Experiment gives unstrained Ca2Au2Pb (P4/mbm) a volume of 24.72 Å³/atom (293 K, diffraction). We ran DFT-r2SCAN on Ca2Au2Pb (P4/mbm, #127) (+1% uniaxial strain along [110]) and found that its atomic volume is 25.1 Å³ per atom.